Calculated properties

## Rb3Fe2GaO6 (P21)
DFT (r2SCAN) results
energy of formation: -1.9 eV/atom

## Mn2HfO6 (P-31m)
r2SCAN+U results
net moment: 0.0 μB/atom

## Rh2OS2 (P3221)
r2SCAN+rVV10 results
volume: 14 Å³/atom

## Ta2RuAu (P4/mmm)
DFT (r2SCAN) results
volume: 17 Å³/atom

## WMo2O7 (P21/c)
r2SCAN+rVV10 results
density: 7.20 g/cm³
energy above competing phases: 22 meV/atom
cohesive energy: 6.24 eV/atom
states at Fermi level: 0.14 per eV per atom

## Tl2Fe2Cl7 (Imma)
r2SCAN+U+rVV10 results
density: 4.50 g/cm³
energy above competing phases: 45 meV/atom

## SrZnSn5 (Cc)
DFT (r2SCAN) results
energy of formation: -0.2 eV/atom

## TiMnH (Pmma), (201) surface
DFT (r2SCAN) results
surface energy: 1.8 J/m2

## Ni2RhIn3 (010) (Cmmm), without spin polarization
DFT (r2SCAN) results
work function: 4.1 eV

## Mo5N4 (R3m)
DFT (r2SCAN) results
volume: 11 Å³/atom

## Y2Mg3P4 (R-3m)
r2SCAN+rVV10 results
volume: 21 Å³/atom

## ZnAl2SiN4 (Pmn21), compare: mixture
BEEF-vdW against the same mixture relaxed again results
energy in BEEF-vdW above the mixture of its competing phases: -7 meV per atom

## Ti4MoNi3 (201) (P4/mmm), without spin polarization
DFT (r2SCAN) results
surface energy: 2.1 J/m2

## SrTiO2 (P4mm)
r2SCAN+U results
volume: 15 Å³/atom

## Na8Sn4O11 (P1)
DFT (r2SCAN) results
density: 4.78 g/cm³
energy above competing phases: 53 meV/atom
cohesive energy: 4.10 eV/atom

## PaMnCoSi2 (103) (P4/nmm)
DFT (r2SCAN) results
work function: 3.9 eV

## Cu2MgSiTe3S (Cm)
r2SCAN+rVV10 results
volume: 25 Å³/atom

## ThMn2B2 (I4/mmm)
DFT (r2SCAN) results
density: 8.83 g/cm³
energy above competing phases: 70 meV/atom
cohesive energy: 5.26 eV/atom
states at Fermi level: 0.39 per eV per atom

## BaTi5GaN2 (Pbcm)
DFT (r2SCAN) results
energy of formation: -1.1 eV/atom

## FeCo10B3 (Fm-3m)
r2SCAN+DMFT at 600 K with a fixed double counting results
magnetic ions' share of the states at the poorer edge of the gap by DMFT, taken as 0 if there is no gap or a wide band sets it: 0.00 %
mean lasting moment of the Fe atoms by DMFT: 2.36 μB

## TaO2(NO3) (Cmce)
r2SCAN+rVV10 results
volume: 13 Å³/atom

## orthorhombic CsSnBr3 (Pnma)
DFT (r2SCAN) results
density: 4.17 g/cm³
energy above competing phases: -7 meV/atom
cohesive energy: 2.95 eV/atom

## ScSi2O6 (P3)
DFT (r2SCAN) results
volume: 14 Å³/atom

## Ta2O5 (I41/amd), no spin
DFT (r2SCAN) results
volume: 14 Å³/atom
experimental value: Ta2O5 (Pmmm): volume = 12.73 Å³/atom (diffraction)